According to PBEsol, V5Cu (Cmmm, #65) has a θD from the mean sound velocity of 410.6 K. At the r2SCAN+SOC level, AuB3 (P-6m2) shows a volume of 9.4 Å3/atom. At the PBEsol level, AlBN2 (Pmn21) (at 16 GPa) shows a frequency of the lowest Γ-point optical mode (negative values denote imaginary frequencies) of 280.3 cm⁻¹, a Tr(κL)/3 at 300 K of 125.2 W/m·K and a mean κ_lat of the monoisotopic crystal at T = 300 K of 128.3 W/m·K. According to PBEsol, B2AsP (Cm) has a calculated energy gap of 0.92 eV. At the HISS level, Ti3Te2Se (R32, #155) (on the lattice of Zr3Te2Se) shows a calculated energy gap of 0.00 eV. According to r2SCAN, SrCr2C2 (I4/mmm, #139) has a density of states N(E) averaged over approximately EF ± 0.2 eV of 0.451 states/eV per atom, a spin polarisation near the Fermi level of 24.42 % and a maximum local spin moment of 1.841 μ_B. According to DD-RSH-CAM, CdZnSe2 (I-42d) has a calculated energy gap of 2.28 eV. Measurements on CdZnSe2 (alloy, F-43m) find a band gap of 2.1 eV (experimental value quoted from Adachi's 2009 compilation). At the PBEsol level, Nb2WCN2 (Amm2) (+4.5% shear strain between [010] and [001]) (remark: without LO-TO splitting) shows a highest Γ-point phonon frequency of 639 cm⁻¹. According to r2SCAN, Be2Zn3CdTe6 (P1, #1) has a CBM effective mass of 0.17 m_0. According to vdW-DF-C09, TiVS4 (P2/m, #10) (on the lattice of HfVS4) has a magnetic moment of 0.17 μB per atom. According to r2SCAN+D3(BJ), In2AlGaS4 (Cm) has an εs of 25.1. At the LDA level, Cu3Au-type VIr3 (at 9 GPa) (remark: doubtful: differences from other cells or methods may come from unequal k-meshes, smearings or other settings; without LO-TO splitting) shows a highest Γ-point phonon frequency of 198 cm⁻¹.